First-principles data

tetragonal Pd6MnV (P4/mmm), at 10 GPa / r2SCAN meta-GGA / density of states within about 0.2 eV of the Fermi level: 0.655 states/eV per atom / spin polarisation near the Fermi level: 20.34 % / largest spin moment on one atom: 4.238 μB
CoPd5 (R32), at 3 GPa / BLYP / net moment: 0.61 μB/atom
Rb2LiAgBr2Cl2 (Pmm2) / r2SCAN meta-GGA / hole mass (harmonic mean over directions): 1.074 m_e / median energy of the optical transitions: 9.548 eV
monoclinic C6H2Cl2O4 (P21/c), -2% biaxial strain in the (001) plane / rVV10 / volume: 12.0 Å³/atom; vs measured: unstrained C6H2Cl2O4 (P21/c): volume 12.31 Å³/atom (100 K, diffraction)
trigonal Zn4Hg2SeTe5 (P3m1) / HSE06 hybrid DFT / energy of formation: -0.50 eV/atom
NaErTe2 (R-3m) / GGA-PBEsol / net moment: 0.70 μB/atom
triclinic ordered InAs0.5P0.5 (P1) / r2SCAN meta-GGA / volume: 27.1 Å³/atom
tetragonal LiPt3Sr2Sb4 (P-4m2) / r2SCAN meta-GGA / energy of formation: -0.88 eV/atom
orthorhombic Rh5Hf (Cmmm), +1% biaxial strain in the (001) plane / r2SCAN meta-GGA / lattice constant a: 3.907 Å / lattice constant b: 11.86 Å / lattice constant c: 3.829 Å / density: 12.97 g/cm³ / mean distance to the nearest neighbour: 2.710 Å / shortest distance from Hf to its first shell of neighbours: 2.735 Å
AgAuN2O6 (P2) / DFT-LDA (remark: doubtful) / hole mass (harmonic mean over directions): 1.813 m_e
ScSeF (P63mc) / PET-MAD-S 1.6 (machine-learned potential) / volume: 17.7 Å³/atom
Ga2AlN2P (Imm2), +1% biaxial strain in the (010) plane / HSE06 hybrid DFT / computed band gap: 1.13 eV
trigonal ordered Mg0.125Cd0.875S0.625Se0.375 (P3m1) / r2SCAN meta-GGA / computed smallest direct gap: 1.259 eV
MgSc2GeO6 (R3), on the lattice of MgSc2HfO6 / r2SCAN meta-GGA / elastic constant C33: 193.2 GPa / elastic constant C44: 64.96 GPa / Poisson's ratio (Hill average): 0.235 / longitudinal speed of sound in a polycrystal: 7.242 km/s / transverse speed of sound in a polycrystal: 4.263 km/s / elastic Debye temperature: 621.9 K
orthorhombic Sc2PSbO8 (Cmmm) / r2SCAN meta-GGA / density: 4.809 g/cm³ / mean distance to the nearest neighbour: 1.831 Å / lattice constant a: 6.416 Å / lattice constant b: 6.692 Å / lattice constant c: 5.961 Å / mean distance from the P site to its 6 nearest neighbours: 1.747 Å
tetragonal Cr4W4Ta (I4/mmm) / GGA-PBEsol / lowest optical phonon at the zone centre (negative if imaginary): 106.8 cm⁻¹
Fe2CoGe (F-43m), -1% uniaxial strain along [001] / PET-OMat-S (machine-learned potential) / volume: 11.6 Å³/atom
orthorhombic TaGe2 (Pnma), +0.5% uniaxial strain along [100] / r2SCAN meta-GGA / volume: 16.9 Å³/atom; vs measured: unstrained TaGe2 (P6222): volume 15.79 Å³/atom (diffraction)
rhombohedral Be2SrCs2F8 (R-3m) / GGA-PBEsol / computed band gap: 7.07 eV
cubic perovskite SrSiO3 / r2SCAN meta-GGA / volume: 9.8 Å³/atom; vs measured: SrSiO3 (C2/c): volume 14.92 Å³/atom (293 K, diffraction)
MoSi2-type PdTi2, +1.5% shear strain between [100] and [001] / EAM (force field) / energy relative to the unstrained cell: 0.958 meV/atom / shear stress: 1.190 GPa
tetragonal ordered Hf0.25Zr0.25Ti0.5CuSi2 (I4mm), +3% shear strain between [110] and [001] / CHGNet 0.3.0 (machine-learned potential) / energy relative to the unstrained cell: -0.820 meV/atom / shear stress: 0.296 GPa
tetragonal Y2SiMoO8 (I-4) / MACE-MPA-0 (machine-learned potential) / lowest optical phonon at the zone centre (negative if imaginary): 70.95 cm⁻¹
Ga4SSeTe4 (R3m), on the lattice of Sb4SSeTe4 / HSE06 hybrid DFT / computed band gap: 0.00 eV
Ge2Si2C (Imm2), -3.6% biaxial strain in the (100) plane / WC / computed band gap: 0.00 eV
Rb3K2LiAs2 (R-3m) / mBJ / computed band gap: 1.65 eV
tetragonal W3Si2 (P4/mbm) / GGA-PBEsol / volume: 14.2 Å³/atom
U2Ni3Al (P63/mmc), +0.8% uniaxial strain along [11-20] / r2SCAN meta-GGA / density of states within about 0.4 eV of the Fermi level: 1.151 states/eV per atom / spin polarisation near the Fermi level: 14.72 % / largest spin moment on one atom: 1.303 μB
MnCo5Ga4 (P4/mmm) / optB86b-vdW / computed band gap: 0.00 eV
rhombohedral ZrSe2 (R-3m), on the lattice of SnSe2 / vdW-DF2 / elastic constant C33: 23.01 GPa / elastic constant C44: 3.52 GPa / Poisson's ratio (Hill average): 0.257
orthorhombic NiPtFe3Mn (Pmm2) / PET-OMat-S (machine-learned potential) / volume: 11.7 Å³/atom
tetragonal RbSiO (I4/mmm) / DFT-LDA / volume: 23.5 Å³/atom